formula	space group	system	theory	cell volume per atom [Å³/atom]	experiment
rhombohedral Sn₂GaCuO₆	#146	-	SevenNet-0 (machine-learned potential)	11.8	-
rhombohedral BiNaH₆	#148	+0.75% biaxial strain in the (0001) plane	MACE-MPA-0 (machine-learned potential)	14.5	-
rhombohedral Cd₅S₃Se₂	#160	+2% biaxial strain in the (0001) plane	Stillinger-Weber (force field)	26.7	-
B3 CaTe	-	-	PET-OMat-S (machine-learned potential)	45.0	CaTe (Fm-3m): volume 31.93 Å³/atom (diffraction)